Formula; Space group; Case; measured; Method; Result
CdGaAlSe4; I-4; -; -; SevenNet-0 (machine-learned potential); lowest optical phonon at the zone centre (negative if imaginary) 58.21 cm⁻¹
orthorhombic AuInO; Cmme; -; -; MACE-MPA-0 (machine-learned potential); volume 21.6 Å³/atom
monoclinic ordered Ge₀.₇₅Si₀.₂₅O₂; P2; -; -; GLLB-SC; mean electron mass 0.32 m_e
tetragonal TaScBa₂O₆; P4/mmm; -3.6% biaxial (001) strain at constant perpendicular cell length; -; PET-OMat-S (machine-learned potential); "energy relative to the unstrained cell 49.37 meV/atom; mean in-plane stress, positive in tension -16.85 GPa"
InAlGa2Sb4; Cm; -; -; MACE-MPA-0 (machine-learned potential); energy of formation -0.15 eV/atom
YScAlN3; C2/m; -; -; PBEsol; volume 11.6 Å³/atom
hexagonal GaScIn₂O₆; P6̄m2; -; -; PBEsol; mean electron mass 0.24 m_e
Mn4Ga5Sn; P4/m; -; -; PBE; energy of formation 0.03 eV/atom
orthorhombic ordered Ge₀.₅Si₀.₅O₂; Cmmm; -; -; PET-OMAD-S+D3(BJ) (machine-learned potential); volume 8.5 Å³/atom
trigonal Al₂GaN₃; P3m1; +1% biaxial (0001) strain at constant perpendicular cell length; -; PBE; "mean distance to the nearest neighbour 1.928 Å; shortest distance from N to its first shell of neighbours 1.917 Å; longest distance from N to its first shell of neighbours 1.999 Å"
rhombohedral NbGaCs₄Br₁₂; R3̄m; -; -; PBE; "lattice constant a 7.924 Å; lattice constant c 39.03 Å; density 3.880 g/cm³; mean distance to the nearest neighbour 2.808 Å; shortest distance from Ga to its first shell of neighbours 2.598 Å; longest distance from Ga to its first shell of neighbours 2.598 Å"
orthorhombic IrCoRuSi₆; Imm2; -; -; LAK; density of states within about 0.2 eV of the Fermi level 0.304 states/eV per atom
cubic AlTb₃; Pm3̄m; -2% [111] uniaxial strain; -; PBE; net moment 4.46 μB/atom
cubic Pt₂Si; Fm3̄m; -; Pt2Si (I4/mmm): volume 15.49 Å³/atom (diffraction); r2SCAN; volume 15.4 Å³/atom
rhombohedral HgCaF₂I₂; R3̄m; -; -; PET-MAD-S 1.6+D3(BJ) (machine-learned potential); volume 33.4 Å³/atom
tetragonal TiCuLi₂NaSe₄; P4̄2m; P = 4 GPa; -; SCAN; calculated smallest direct gap 2.161 eV